- Mg3P2 (P-3m1), (0001) surface, 13.0 Å film: HSE06 theoretical direct band gap 2.609 eV; vs lab value: bulk Mg3P2 (Ia-3): band gap = 1.6 eV (approximate value)
- SnC (P63mc), (10-10) surface, 6.2 Å film, hydrogen-capped: HSEsol theoretical direct band gap 3.097 eV
- Ge1 O4 Si1(100) (No. 4), 4.4 Å thick film: HSEsol theoretical direct band gap 6.248 eV
- Cs1 Ga1 Se3(010) (No. 14), 6.4 Å thick film: PBE0@PBE theoretical direct band gap 3.854 eV; vs lab value: bulk Cs1 Ga1 Se3 (monoclinic, one-dimensional chains with diselenide units, P21/c): band gap = 2.17 eV (powder, UV/vis diffuse reflectance)
- Ge2Sb4SeTe7 (Cm), sheet, 1 layer: LDA theoretical direct band gap 0.616 eV
- Al2 P1 Sb1(11$\bar{2}$0) (No. 160), 14.4 Å thick film: HSE06 theoretical direct band gap 1.448 eV
- vacancy-ordered double perovskite Cs2PtBr6 (Fm-3m), (110) surface, 3.9 Å film: r2SCAN theoretical direct band gap 2.121 eV; vs lab value: bulk Cs2PtBr6 (Fm-3m): optical gap = 1.88 eV (powder)
- Al1 B1 N2(11$\bar{2}$0) (No. 156), 8.6 Å thick film: HSE06 theoretical direct band gap 3.804 eV
- diamond cubic silicon(111), H-passivated thin film, t = 15.8 Å: HSE06 theoretical direct band gap 2.329 eV; vs lab value: bulk Si (Fd-3m): smallest direct gap = 3.4 eV (300 K)
- Hg1 Se1 Te1 Zn1(11$\bar{2}$0) (No. 160), 4.3 Å thick film: PBE+D3 theoretical direct band gap 1.625 eV
- Ge2N2O (Cmc21), (010) surface, 11.6 Å film: HSE06@PBE theoretical direct band gap 3.189 eV
- SnGeSe2 (Pmc21): HSE06@PBE theoretical direct band gap 1.201 eV
- hexagonal La2O3 (P-3m1), (001) surface, 12.1 Å film: PBEsol theoretical direct band gap 4.057 eV; vs lab value: La2O3 (C-form, Ia-3): optical gap = 5.6 eV (film, onset of strong absorption, UV absorption edge)
- Cd3 Se2 Te1 (No. 156): HSEsol theoretical direct band gap 0.875 eV
- Ga2AsSb (P3m1), (11-20) surface, 10.6 Å film: HSE06 theoretical direct band gap 1.313 eV; vs lab value: bulk GaAs0.5Sb0.5 (alloy, F-43m): band gap = 0.81 eV
- TaPO5, (100) film, about 10 Å thick (on the ordered crystal's own axes): HSE06@PBE theoretical direct band gap 4.685 eV
- θ-Al2O3 (C2/m), (001) surface, 5.5 Å film: PBEsol theoretical direct band gap 3.047 eV; vs lab value: bulk Al2O3 (α, corundum, R-3c): band gap = 8.75 eV
- hexagonal lanthanum(III) chloride (No. 176): HSE06 theoretical direct band gap 5.808 eV; vs lab value: band gap = 7.0 eV
- alpha-cristobalite germania(100) (No. 92), 9.9 Å thick film: PBEsol theoretical direct band gap 3.209 eV; vs lab value: bulk GeO2 (rutile, P42/mnm): band gap = 4.68 eV
- CaSO$_{4}$ (calcium sulphate) (No. 216): HSE06@PBE theoretical direct band gap 6.639 eV
- SnBiSbS4 (R3m), sheet, 1 layer: rev-vdW-DF2 theoretical direct band gap 1.017 eV
- CdO (cadmium(II) oxide) (No. 216), (110) slab, 9.0 Å thick film: HSE06 theoretical direct band gap 1.611 eV; vs lab value: bulk CdO (rock salt, Fm-3m): smallest direct gap = 2.3 eV
- Na4SnS4 (P-421c), (001) surface, 3.5 Å film: PBE theoretical direct band gap 2.157 eV
- rock-salt SnTe (Fm-3m), (001) surface, 12.8 Å film: PBE theoretical direct band gap 0.481 eV; vs lab value: bulk SnTe (NaCl type, Fm-3m): band gap = 0.18 eV (300 K)
- Al1 In1 N2(11$\bar{2}$0) (No. 156), 9.8 Å thick film: PBE0@PBE theoretical direct band gap 2.803 eV; vs lab value: Al0.5In0.5N (alloy, wurtzite, P63mc): optical gap = 2.56 eV (film, sputtered on sapphire, degenerate n-type 10^20-10^21 cm-3, Burstein-Moss shifted)
- A-type Y2O3 (P-3m1), (11-20) surface, 5.5 Å film: HSE06@PBE theoretical direct band gap 3.744 eV; vs lab value: bulk Y2O3 (Ia-3): band gap = 5.5 eV
- β-silicon nitride(0001), 4.4 Å thick film: HSE06@PBE theoretical direct band gap 2.857 eV; vs lab value: bulk Si3N4 (Fd-3m): band gap = 4.85 eV (powder, soft X-ray emission and absorption)
- Cd1 Mg1 Se2(11$\bar{2}$0) (No. 156), 6.5 Å thick film: HSE06@PBE theoretical direct band gap 2.984 eV
- rutile (titania): r²SCANh theoretical direct band gap 3.074 eV; vs lab value: smallest direct gap = 3.2 eV (rutile)
- wurtzite ZnSe (P63mc), (11-20) surface, 4.0 Å film: PBEsol theoretical direct band gap 2.761 eV; vs lab value: bulk ZnSe (wurtzite, P63mc): band gap = 2.8 eV (0 K, direct)
- Ga2 P1 Sb1(11$\bar{2}$0) (No. 156), 4.1 Å thick film: LDA theoretical direct band gap 1.494 eV
- AlSb (F-43m), (110) surface, 8.8 Å film: RPBE theoretical direct band gap 1.366 eV; vs lab value: bulk AlSb (F-43m): smallest direct gap = 2.22 eV